tetragonal InGa2AsSb2 (I-4m2) by DFT-PBEsol -> C44 34.15 GPa, polycrystalline Poisson's ratio ν (Hill average) 0.279, empirically estimated Vickers hardness 4.094 GPa, longitudinal sound velocity v_l (polycrystalline) 3.983 km s⁻¹, speed of sound (shear waves, polycrystal) 2.205 km s⁻¹, θ_D from the mean sound velocity 239.7 K
tetragonal CrRh2Sn (I4/mmm), uniaxially strained by +1% along [110] by DFT (r2SCAN) -> magnetic moment 0.00 μ_B/atom
tetragonal Pb4CdS3Se2 (I4mm) by vdW-DF3-opt1 -> formation energy per atom -0.60 eV per atom
hexagonal Ba3InN3 (P6_3/m) by DFT-PBEsol (remark: doubtful: the gap is so narrow that the bands may be inverted) -> direction-averaged hole mass m_h (harmonic mean) 0.959 m_e
Sn3SiO8 (R-3) by rigid-ion Morse (force field) -> atomic volume 10.3 Å3/atom
BaAg2Te2 (I4/mmm) by hybrid DFT (HSE06) -> formation energy per atom -0.92 eV per atom
tetragonal Rh5Co (P4/mmm), P = 3 GPa by DFT-PBEsol -> atomic volume 12.9 Å3/atom
orthorhombic WNbC2 (Pmm2) by MACE-MPA-0 (machine-learned potential) -> lowest zone-center optical phonon frequency (negative if imaginary) 138.3 cm⁻¹
triclinic Ca2V2O7 (P-1), uniaxially strained by +1.5% along [010] by BEEF-vdW -> calculated band gap 2.85 eV; vs lab value: unstrained Ca2V2O7 (P-1): band gap 2.67 eV (powder, UV-visible absorption edge)
tetragonal NbPd4 (I4/m), under biaxial strain of -1% in the (001) plane by PET-OMat-S (machine-learned potential) -> atomic volume 15.6 Å3/atom
tetragonal ordered Mg0.2Zn0.8S (I-4) by DFT-PBEsol -> calculated band gap 2.31 eV
rhombohedral LaGaO3 (R-3c), +3.6% [1-100] uniaxial strain, lateral dimensions fixed by DFT (r2SCAN) (remark: without LO-TO splitting) -> highest phonon wavenumber at q = 0 (without LO–TO splitting) 672 cm⁻¹
CsCl-type RuAl, uniaxially strained by -1.2% along [001] by rev-vdW-DF2 -> near-Fermi-level density of states (DOS, window half-width ≈ 0.2 eV) 0.793 states/eV per atom, Fermi velocity averaged over the Fermi surface 5.562 10⁵ m/s, intraband plasma frequency ω_p (isotropic average) 7.839 eV, unscreened plasma energy in the basal plane 7.821 eV, unscreened plasma frequency along c 7.876 eV, ρ × λ (directional average) 5.519 10⁻¹⁶ Ω m²
orthorhombic Ga3AlAs3Sb (Amm2) by GFN1-xTB (tight binding) -> atomic volume 24.6 Å3/atom
tetragonal AgAl3As2Te2 (P-4m2), under biaxial strain of +1.6% in the (100) plane by PET-OMAD-S (machine-learned potential) -> atomic volume 26.8 Å3/atom
monoclinic PtCuZn4 (C2/m) by hybrid DFT (HSE06) -> formation energy per atom -0.32 eV per atom
hexagonal TiN (P-62m) by hybrid DFT (HSE06) -> lowest zone-center optical phonon frequency (negative if imaginary) 177.7 cm⁻¹
TiRuNiAl (F-43m) by hybrid DFT (HSE06) -> calculated band gap 0.00 eV
Ti6Nb2Pd3Pt (I4mm) by PET-OMAD-S (machine-learned potential) (remark: doubtful: the cell and its end members may not have kept one structure) -> alloy formation enthalpy from the P4/mmm parent compounds Ti3NbPd2 and Ti3NbPt2 -5.296 meV per atom
monoclinic HfO2 (P21/c) by hybrid DFT (HSE06) -> calculated min. direct gap 5.699 eV; vs lab value: smallest direct gap 5.61 eV (monoclinic, powder, 300 K, diffuse reflectance)
trigonal V2TiSiC4 (P3m1), +2.25% [0001] uniaxial strain, lateral dimensions fixed by DFT-PBEsol -> near-Fermi-level density of states (DOS, window half-width ≈ 0.2 eV) 0.550 states/eV per atom, energy difference ΔE with respect to the unstrained lattice 5.669 meV per atom, uniaxial stress σ (positive in tension) 6.962 GPa
tetragonal CoNi2AgAl4 (P4/mmm) by SCAN -> formation energy per atom -0.52 eV per atom
tetragonal TaNi (P4/nmm) by hybrid DFT (HSE06) -> atomic volume 14.2 Å3/atom
orthorhombic CaCuZn (Imma) by N12 -> near-Fermi-level density of states (DOS, window half-width ≈ 0.2 eV) 0.589 states/eV per atom
BaMgZrSe4 (P4/nbm) by hybrid DFT (HSE06) -> lowest zone-center optical phonon frequency (negative if imaginary) 35.72 cm⁻¹
monoclinic SrAsH (P2_1/m), under biaxial strain of +0.8% in the (010) plane by rVV10+SOC -> atomic volume 22.8 Å3/atom
trigonal NiCuPb2 (P-3m1) by PET-OMat-S (machine-learned potential) -> bulk elastic modulus 75 GPa
monoclinic Sr2PbS4 (P2_1/m) by DD-PBE0 -> calculated min. direct gap 2.379 eV
Ga2AlB3N2P4 (Cm), +1.5% biaxial strain in the (001) plane by DFT (r2SCAN) (remark: without LO-TO splitting) -> highest phonon wavenumber at q = 0 (without LO–TO splitting) 895 cm⁻¹
rhombohedral Hg2Ga2O5 (R3m) by MACE-MPA-0+D3(BJ) (machine-learned potential) -> lowest zone-center optical phonon frequency (negative if imaginary) 25.88 cm⁻¹
tetragonal Cs3Cd2Cl7 (I4/mmm) by DFT (r2SCAN) (remark: without LO-TO splitting) -> highest phonon wavenumber at q = 0 (without LO–TO splitting) 230 cm⁻¹
monoclinic YScGe2O7 (C2) by AM05 -> calculated min. direct gap 4.176 eV